B₂Al₃P₄As (space group R3m) was studied in HSE06, where its calculated widest gap in the density of states around EF equals 1.185 eV and its calculated energy gap between occupied and unoccupied states equals 1.185 eV.

When SnS2 (2H polytype, hexagonal layered, P-3m1) is measured, the ionisation energy is 6.44 eV (single crystal, (001) face, 300 K, XPS valence band and secondary electron cut-off). SnS₂(0 0 1) (space group Fd-3m) (10.5 Å thick) was studied in r2SCAN, where its ionization potential (IP) equals 6.2 eV.

Sn_In in InGa₃Se₃S (space group P3m1) (at a (0001) biaxial strain of +2% (ordered structure's axes), site fraction 1/4) was studied in PBE+D3(BJ), where its cell length a equals 3.863 angstrom, its c-axis length equals 15.77 angstrom, its average distance from the impurity site to the 4 nearest atoms equals 2.656 angstrom and its relative change in volume per atom equals 0.065 %.

A two-dimensional (2D) nanosheet of 1T-SnSSe (3-layer-thick film) was studied in PBE+D3(BJ) (remark: doubtful), where its ionization potential (IP) equals 6.4 eV.

A substitutional vanadium impurity at the Mn site in half-Heusler MnPtSn (1/8 substitution) was studied in PBEsol (remark: doubtful), where its density of electronic states g(E) within roughly 0.4 eV on either side of the Fermi level equals 0.461 states/eV per atom, its spin polarization P close to the Fermi level equals 8.27 %, its total magnetization of the cell equals 23.43 Bohr magnetons and its largest local magnetic moment (spin contribution) equals 3.613 Bohr magnetons.

Within MACE-MPA-0 (machine-learned potential), Ta₂NbSb (space group Ama2) is found to have a GH of 83.62 GPa, an E_VRH of 224.8 GPa, a highest Γ-point phonon frequency of the simulation cell of 208.0 cm⁻¹, an energy relative to the composition-weighted average of Nb₃Sb and Ta₃Sb in their Pm-3n forms of -3.019 meV per atom, an isotropic Poisson ratio (VRH) of 0.344 and a polycrystalline longitudinal sound velocity of 5.232 km s⁻¹.

A two-dimensional (2D) nanosheet of HfZrS₃Te (space group Cm) (5-layer-thick film) was studied in LDA, where its density of electronic states g(E) within roughly 0.2 eV on either side of the Fermi level equals 0.117 states/eV per atom.

Within PBE0@PBE, a neutral Ge-on-Si antisite (6-fold site) in Ge3Si3N8 (space group Imm2) (28-atom cell) is found to have a calculated widest gap in the density of states around EF of 3.935 eV and a calculated energy gap between occupied and unoccupied states of 3.935 eV.

Within HSE06, Ti₂N₂O(1 1 0) (space group Cmc2₁) (20.8 Å thick) (remark: doubtful: the cells may differ in a second way, such as a distortion that only some of them made, so their differences needn't come from the stated change) is found to have an ionization potential (IP) of 4.4 eV.

F_H in fluorite-type NbH₂ (space group Fm-3m) (1/16 substitution) was studied in PBE, where its density of electronic states g(E) within roughly 0.4 eV on either side of the Fermi level equals 0.349 states/eV per atom.

Within PBEsol, NbP(11-20) (space group P-6m2) (10.0 Å thick) is found to have a work function φ of 3.9 eV.

Within LDA, S_Cl in a sheet of CdCl₂ (1/24 substitution) is found to have a total magnetization of the cell of 1 Bohr magnetons and a largest local magnetic moment (spin contribution) of 0.745 Bohr magnetons.

YSc₂In₂N₅(1 0 0) (space group C2/m) (4.7 Å thick) was studied in MACE-MPA-0 (machine-learned potential), where its surface energy per unit area equals 1.8 J/m2.

ordered Sr₀.₅Ca₀.₅(1 1 0) (space group P4/mmm) (8.6 Å thick) was studied in r2SCAN+D4 (remark: doubtful: it includes the strain energy of another functional's geometry), where its surface energy per unit area equals 0.4 J/m2.

Within PET-OMAD-S (machine-learned potential), YAlGe(1 0 0) (space group Cmcm) (6.1 Å thick) is found to have a surface energy per unit area of 1.3 J/m2.

Within HSE06@PBE, a sheet of InGa5Te6 (space group Cm) (1 layer) is found to have an ionization potential (IP) of 5.3 eV.

Within PW91, B1 InN(0 0 1) (9.3 Å thick) (remark: doubtful: it includes the strain energy of another functional's geometry) is found to have a surface energy per unit area of 0.7 J/m2.

ordered Ta₀.₅Nb₀.₅N(11-20) (space group P-6m2) (5.8 Å thick) was studied in LDA, where its surface energy per unit area equals 3.5 J/m2.

The (001) surface of alpha-cristobalite-like CO2 (space group P41212) (5.6 Å film) was studied in HSE06, where its calculated Eg (direct) equals 7.607 eV.

Within PBEsol, Hf₂PbSi (space group Pmn2₁) is found to have a calculated Eg of 0.0 eV.

Within PBEsol, LaRhSi₃ (space group I4mm) is found to have a cell volume per atom of 18 Å^3/atom.

Neutral Mo_Se (site 3 of 3) in ordered MoS₁.₂₅Se₀.₇₅ (space group P3m1) (relative to the pure elements, supercell of 36 atoms) was studied in PET-OMat-S (machine-learned potential) (remark: doubtful: it includes the strain energy of another functional's geometry), where its defect formation energy equals 4.3 eV.

The (100) surface of K3AuGe4 (space group Pmmn) (9.9 Å film) was studied in PBEsol, where its mean distance to the closest neighbouring atom equals 2.789 angstrom, its slab thickness between the outermost nuclei equals 9.335 angstrom and its shortest nearest-neighbor distance equals 2.543 angstrom.

Within SevenNet-0 (machine-learned potential), Ag₄GeCS₆ (space group Cm) is found to have a cell volume per atom of 24 Å^3/atom.